| Crystal | Symmetry | System | Theory | Remark | Highest zone-center phonon frequency [cm-1] | experiment |
|---|---|---|---|---|---|---|
| V2CSn MAX phase | - | - | PBEsol | without LO-TO splitting | 695 | - |
| SnAg2Te3 | Cmc2_1 | - | PET-OMat-S (machine-learned potential) | without LO-TO splitting | 176 | - |
| wolframite-type NiMoO4 | P2/c | +1% biaxial strain in the (010) plane | r2SCAN | not the ground state; without LO-TO splitting | 831 | unstrained NiMoO4 (P2/c): highest zone-centre phonon = 852 cm⁻¹ (polycrystal, 295 K, Raman spectroscopy) |
| W3Ti5 | P4/mmm | - | PBEsol | without LO-TO splitting | 278 | - |
| GaPt2Sc | P4/mmm | - | PBEsol | without LO-TO splitting | 302 | - |
| FeWV2Ta2 | P4mm | - | r2SCAN | doubtful; without LO-TO splitting | 301 | - |
| BiLaRb2Te4 | P2/m | on the lattice of Cs2LaBiTe4 | r2SCAN | without LO-TO splitting | 135 | - |
| Ta2Ti4CN2 | C2 | - | SevenNet-0 (machine-learned potential) | without LO-TO splitting | 553 | - |